| Compound | Space group | System | Method | Remark | Result | experiment |
|---|---|---|---|---|---|---|
| SnSi7C8 | #156 | - | DFT-PBE | - | lattice parameter a 3.161 Å; cell parameter along the c axis 20.78 Å; ρ_calc 3.800 g/cc; mean nearest-neighbour distance 1.909 Å | - |
| PtFe | #123 | in the unit cell of MnFe | DFT-PBEsol | - | net spin moment 0.0 Bohr magnetons per atom | unstrained Fe0.5Pt0.5 (alloy, Fm-3m): saturation moment per atom = 1.48 μB (4.2 K, magnetization) |
| GaS (gallium(II) sulfide) | #166 | - | r2SCAN+D3(BJ)-ATM | - | bulk modulus 34 GPa | GaS (P63/mmc): bulk modulus = 37 GPa |
| Ba3SrNb2O9 | #164 | biaxial ε∥ = -1.5%, (0001) plane | DFT-PBE | doubtful | me* 0.77 m0 | - |
| CaZn2P2 | #164 | biaxial ε∥ = -1.5%, (11-20) plane | DFT-PBEsol | - | lattice strain perpendicular to the (11-20) planes 0.762 % | - |
| W2MoSi6 | #21 | biaxial ε∥ = +0.5%, (001) plane | PET-OMAD-S (machine-learned potential) | - | V/N 13 Å3/atom | - |
| Zn2SnSiO6 | #146 | - | MACE-MPA-0 (machine-learned potential) | - | elastic stiffness constant C11 287.9 GPa; elastic stiffness constant C12 123.8 GPa; elastic stiffness constant C13 51.77 GPa; elastic stiffness constant C33 187.1 GPa; elastic stiffness constant C44 4.69 GPa | - |
| In2GaPSb2 | #156 | in the unit cell of In2GaAsSb2 | DFT-PBE | - | theoretical E_gap 0.0 eV | - |
| PtAl2 (platinum dialuminide) | #139 | biaxial ε∥ = -2%, (001) plane | PET-OMat-S (machine-learned potential) | - | V/N 15 Å3/atom | unstrained PtAl2 (Fm-3m): volume = 17.20 Å³/atom (diffraction) |
| rock-salt magnesium sulfide | - | +3.6% shear, axes [001] and [110] | GW (G0W0 from PBE) | - | theoretical E_gap 3.9 eV | - |
| GeSi5N8 | #82 | - | DFT (LDA) | - | theoretical direct band gap 3.772 eV | - |
| Ge5C3 | #215 | - | DFT-PBE | - | lowest optical phonon frequency at Γ (imaginary shown as negative) 136.1 cm-1 | - |